Computed values

When Ba3BPO3 [P63/mmc] is calculated with GGA-PBEsol, the shear modulus (VRH average) is 29.91 GPa, the Hill Young's modulus EH is 74.64 GPa, the stiffness matrix element C11 is 116.9 GPa, the stiffness matrix element C12 is 38.50 GPa and the stiffness matrix element C13 is 25.72 GPa.
When CoRuPd2Ge2 [P-6m2, no. 187] is calculated with SevenNet-l3i5 (machine-learned potential), the shear modulus (VRH average) is 23.33 GPa, the Hill Young's modulus EH is 67.50 GPa, the stiffness matrix element C11 is 255.8 GPa, the stiffness matrix element C12 is 235.4 GPa, the stiffness matrix element C13 is 147.6 GPa and the stiffness matrix element C33 is 324.9 GPa.
When BeNaRbF4 [P63, no. 173] is calculated with SevenNet-0 (machine-learned potential), the shear modulus (VRH average) is 9.99 GPa, the Hill Young's modulus EH is 26.22 GPa, the stiffness matrix element C11 is 33.37 GPa, the stiffness matrix element C12 is 20.03 GPa, the stiffness matrix element C13 is 14.23 GPa and the stiffness matrix element C33 is 46.42 GPa.
When ordered Hf0.25Zr0.75Si2 [Amm2, no. 38] is calculated with PET-OMAD-S (machine-learned potential), the shear modulus (VRH average) is 93.24 GPa, the Hill Young's modulus EH is 224.9 GPa, the Poisson's ratio νH in the Hill approximation is 0.206, the aggregate compressional wave velocity VP is 6.601 km s⁻¹, the shear sound speed (polycrystalline) is 4.016 km s⁻¹ and the Debye temperature from elastic constants is 522.0 K.
We ran PET-OMAD-S (machine-learned potential) on Hf3Si5C4Ge4 [Pm] and found that its shear modulus (VRH average) is 48.75 GPa and its Hill Young's modulus EH is 128.8 GPa.
When cinnabar-type HgSe is calculated with PBE+D3(BJ), the shear modulus (VRH average) is 14.68 GPa, the Hill Young's modulus EH is 37.79 GPa, the stiffness matrix element C11 is 45.87 GPa, the stiffness matrix element C12 is 14.08 GPa and the stiffness matrix element C13 is 23.91 GPa. In experiments on HgSe (F-43m), the shear modulus is 14.8 GPa (isotropic average of measured elastic constants).
We ran MACE-MPA-0 (machine-learned potential) on NbTiO4 [R-3m, no. 166] and found that its shear modulus (VRH average) is 61.22 GPa, its Hill Young's modulus EH is 169.0 GPa, its stiffness matrix element C11 is 316.0 GPa, its stiffness matrix element C12 is 162.2 GPa, its stiffness matrix element C13 is 223.6 GPa and its stiffness matrix element C33 is 269.8 GPa.
When ZrGeO4 [R-3m, no. 166] is calculated with MACE-MPA-0 (machine-learned potential) (remark: doubtful: it relaxed to a cell whose proportions differ from the given one's by over 8%), the shear modulus (VRH average) is 71.23 GPa, the Hill Young's modulus EH is 192.1 GPa, the stiffness matrix element C11 is 301.7 GPa, the stiffness matrix element C12 is 161.8 GPa, the stiffness matrix element C13 is 181.2 GPa and the stiffness matrix element C33 is 255.4 GPa.
When ordered Zr0.25Ti0.75Si0.75Ge0.25 [Pm, no. 6] is calculated with MACE-MPA-0 (machine-learned potential), the shear modulus (VRH average) is 84.00 GPa, the Hill Young's modulus EH is 211.3 GPa, the Poisson's ratio νH in the Hill approximation is 0.258, the aggregate compressional wave velocity VP is 7.087 km s⁻¹, the shear sound speed (polycrystalline) is 4.048 km s⁻¹ and the Debye temperature from elastic constants is 533.0 K.
We ran GGA-PBE on Ba3ZrHf2O9 [P-3m1] and found that its shear modulus (VRH average) is 96.35 GPa, its Hill Young's modulus EH is 239.0 GPa, its stiffness matrix element C11 is 277.9 GPa, its stiffness matrix element C12 is 87.04 GPa, its stiffness matrix element C13 is 95.00 GPa and its stiffness matrix element C33 is 269.9 GPa.
We ran PET-OMAD-S+D3(BJ) (machine-learned potential) on AlSc2YN4 [P2, no. 3] and found that its shear modulus (VRH average) is 128.2 GPa, its Hill Young's modulus EH is 312.3 GPa, its highest Γ-point phonon frequency of the simulation cell is 684.9 cm⁻¹ and its total energy with respect to the I4/mmm-ordered phase is -8.836 meV atom⁻¹.
We ran GGA-PBE on ordered Cd0.5Zn0.5O [R3m, no. 160] and found that its shear modulus (VRH average) is 25.50 GPa, its Hill Young's modulus EH is 70.73 GPa, its stiffness matrix element C11 is 141.1 GPa, its stiffness matrix element C12 is 77.36 GPa, its stiffness matrix element C13 is 79.20 GPa and its stiffness matrix element C33 is 192.7 GPa.
We ran MACE-MPA-0 (machine-learned potential) on Sn2Mg2SiO8 [C2/m, no. 12] and found that its shear modulus (VRH average) is 44.88 GPa and its Hill Young's modulus EH is 117.9 GPa.
When CdMnS2 [Cm] is calculated with PET-OMat-S (machine-learned potential), the shear modulus (VRH average) is 15.77 GPa, the Hill Young's modulus EH is 43.26 GPa, the Poisson's ratio νH in the Hill approximation is 0.372, the aggregate compressional wave velocity VP is 4.397 km s⁻¹, the shear sound speed (polycrystalline) is 1.986 km s⁻¹ and the Debye temperature from elastic constants is 231.0 K.
When wurtzite AlSb [P63mc] is calculated with GGA-PBE, the shear modulus (VRH average) is 28.18 GPa, the Hill Young's modulus EH is 71.04 GPa, the stiffness matrix element C11 is 90.90 GPa, the stiffness matrix element C12 is 33.13 GPa and the stiffness matrix element C13 is 23.16 GPa. In experiments on AlSb (zincblende, F-43m), the shear modulus is 31.1 GPa (isotropic polycrystal average) and the Young's modulus is 79.4 GPa (isotropic polycrystal average).
When ordered In0.75Ga0.25P0.25Sb0.75 [Amm2, no. 38] is calculated with PET-MAD-S 1.6 (machine-learned potential), the shear modulus (VRH average) is 23.61 GPa, the Hill Young's modulus EH is 60.91 GPa, the Poisson's ratio νH in the Hill approximation is 0.290, the empirically predicted hardness HV is 3.565 GPa, the aggregate compressional wave velocity VP is 3.834 km s⁻¹ and the shear sound speed (polycrystalline) is 2.084 km s⁻¹.